Compound; Space group; System; Method; Remark; Result; experiment
hexagonal ordered Ta0.5Nb0.5C; P-6; under biaxial strain of -1.2% in the (0001) plane; PET-MAD-S 1.6 (machine-learned potential); -; volume per atom 12 Å^3/atom; -
Fe3NiP4; Pm; +3% uniaxial strain along [100], other dimensions held; DFT (PBE); -; N(E) within ~0.2 eV of EF 0.438 states/eV per atom; -
MoSeTe; R3m; -; r2SCAN meta-GGA; doubtful: it includes the strain energy of another functional's geometry; ΔHf -0.5 eV atom⁻¹; -
B1 GaAs; -; -; DFT-LDA; -; volume per atom 18 Å^3/atom; GaAs (F-43m): volume 22.59 Å³/atom (diffraction)
FeF2; P42/mnm; -; DFT (PBEsol); doubtful; lattice parameter along the a axis 5.007 Å; a = 4.7, c = 3.31 Å (rutile)
hexagonal TiReS4; P-6m2; at 6 GPa; optB88-vdW; -; N(E) within ~0.2 eV of EF 0.873 states/eV per atom; -
rhombohedral La2NP; R-3m; under biaxial strain of +1% in the (0001) plane; PBEsol+D3(BJ); doubtful; N(E) within ~0.2 eV of EF 0.108 states/eV per atom; -
hexagonal ZnAg3; P63/mmc; -; DFT-LDA; -; volume per atom 15 Å^3/atom; -